Simulation summary

Fe2RuBiO6 (R3, #146) | SevenNet-l3i5 (machine-learned potential) | frequency of the lowest Γ-point optical mode (negative values denote imaginary frequencies): 98.01 1/cm
VTi2HfO8 (Cmmm, #65), (010)-plane biaxial strain: +1.6%, cell clamped out of plane | GGA-PBE | maximum atom-resolved spin moment: 0.858 Bohr magnetons
MoMgCd2O6 (I4/m, #87), fixed Sr2MgMoO6 cell | HSE06@PBE | calculated Eg (direct): 2.721 eV
Nb2TaPO10 (Pm, #6) | vdW-DF-C09 | enthalpy of formation: -2.5 eV atom⁻¹
Rb2CsScF6 (I4/m) | PBE0 | calculated Eg (direct): 9.052 eV
InGa2N2As (P3m1) | MACE-MPA-0 (machine-learned potential) (remark: without LO-TO splitting) | ω_max(Γ): 543 1/cm
WS3 (P6/mmm) | r²SCAN | average DOS within approximately ±0.4 eV of the Fermi level: 0.478 states/eV per atom
GaIn2As3 (I-4m2, #119), under biaxial strain of +1.2% in the (001) plane | PET-OMat-S (machine-learned potential) | strain energy Es: 1.849 meV/atom | ⟨σ∥⟩ (tension positive): 0.877 GPa
TiZrSi2 (Pmn21, #31) | PET-OMAD-S (machine-learned potential) | Voigt–Reuss–Hill shear modulus: 93.03 GPa | E_Hill: 228.9 GPa
β-GaSe | DFT-LDA | V/N: 24 Å³/atom; vs experiment: volume 24.13 Å³/atom (diffraction)
BaSrTi2O6 (P4/mmm) | r²SCAN | electron effective mass m*: 0.62 m_e
Ir2NbHfO8 (C2/m, #12) | GGA-PBEsol | V/N: 11 Å³/atom
SnSi2 (C2/m, #12), under uniaxial strain of +1% in the [001] direction | SCAN | average DOS within approximately ±0.4 eV of the Fermi level: 0.134 states/eV per atom
CuCl (P42/ncm) | PBE+D3(BJ) | enthalpy of formation: -0.4 eV atom⁻¹; vs experiment: CuCl (nantokite, F-43m): formation enthalpy -137.2 kJ/mol (298 K)
Nb2TaC3 (P-6m2, #187) | GGA-PBE | enthalpy of formation: -0.2 eV atom⁻¹
NbVO4 (P-4m2, #115) | GGA-PBE | cell length a: 3.454 Å | lattice constant c: 5.162 Å | calculated density: 5.605 g/cm3 | mean nearest-neighbour (NN) spacing: 1.971 Å
Al4Cu (Ccce, #68), at 2.5 gigapascals | GGA-PBEsol | average DOS within approximately ±0.2 eV of the Fermi level: 0.324 states/eV per atom
GaInY2O6 (P-6m2, #187), under biaxial strain of -2% in the (0001) plane | GGA-PBEsol | V/N: 13 Å³/atom
CdCs2Se2O6 (R-3m, #166), under biaxial strain of +1.5% in the (10-10) plane | DFT-LDA | strain along the (10-10) plane normal: -1.144 %
NiPtW2 (Pmmm, #47) | revTPSS (remark: doubtful: it includes the strain energy of another functional's geometry) | enthalpy of formation: 0.0 eV atom⁻¹
B4NPAs2 (P-42m, #111) | GGA-PBEsol | calculated density: 4.518 g/cm3 | mean nearest-neighbour (NN) spacing: 1.817 Å | cell length a: 4.429 Å | lattice constant c: 4.460 Å | B-site bond distance averaged over the first neighbor shell: 1.704 Å
BiAgO2 (R-3m, #166), fixed NaBiO2 cell | LAK | calculated band gap Eg: 0.3 eV
Ge3SO6 (Cmcm, #63), at 4 gigapascals | rev-vdW-DF2 | calculated band gap Eg: 2.6 eV
TiO2 (Fd-3m), at 4.5 GPa | GGA-PBE | cell length a: 8.278 Å | calculated density: 1.871 g/cm3 | mean nearest-neighbour (NN) spacing: 1.792 Å | shortest interatomic distance involving Ti: 1.792 Å; vs experiment: TiO2 (rutile, P42/mnm) at ambient pressure: density 4.25 g/cm³